compound	space group	case	method	remark	result	measured
Bi2Ge3O9	P63/m	point defect Ir_Ge, 1-in-6 replacement	r²SCAN	doubtful: two programs disagree under PBEsol	substitution energy 5.0 eV	-
post-titanite CaGe2O5	-	-	r²SCAN	-	lattice constant a 7.323 Å; lattice constant b 8.316 Å; lattice constant c 5.734 Å	a = 7.306, b = 8.268, c = 5.714 Å (single crystal, 298 K, single-crystal X-ray diffraction, on the paper's own axes)
Ga2GeO5 (001) surface	Cmcm	14.4 Å thick film	HSE06	-	mean distance to the nearest neighbour 1.854 Å; distance between the film's outermost nuclei 12.53 Å; shortest distance between two atoms 1.760 Å	-
Hf5C4N (100) surface	C2/m	14.1 Å thick film	HISS	-	work function 4.2 eV	-
LaCN2F	-	film with its surfaces parallel to the (110) planes, approximately 13 Å thick, indexed in the ordered unit cell, with H on the outermost F sites	r²SCAN	-	ionization energy 5.5 eV	-
chalcopyrite CuGaS2	-	point defect Sb_Cu, 1-in-8 replacement	HSE06	-	substitution energy 3.6 eV	-
OsSbTe	P21/c	point defect Ru_Os, 1-in-16 replacement	HISS	-	theoretical widest gap near the Fermi level 1.790 eV; theoretical gap between filled and empty levels 1.790 eV	-
Y4RuPt3	P4/mmm	-	HSE06	-	density of states within about 0.4 eV of the Fermi level 0.373 states/eV per atom	-
BiSbSe2Te	R3m	point defect Ti_Sb, 25% Ti doping	HSEsol	doubtful	theoretical widest gap near the Fermi level 0.494 eV	undoped BiSbSe2Te (tetradymite solid solution, R-3m): band gap 0.3 eV (77 K, scanning tunneling spectroscopy)
Hf2Ni4ZnIn (10-10) surface	P-3m1	7.2 Å thick film	r²SCAN	-	density of states within about 0.2 eV of the Fermi level 0.536 states/eV per atom	-
stannite-type Cu2ZnSnSe4	-	point defect Ca_Sn, 1-in-4 replacement	r²SCAN	-	substitution energy -1.8 eV	-
NaLuPo2 (11-20) surface	R-3m	6.6 Å thick film	r²SCAN	-	theoretical smallest direct gap 0.994 eV	-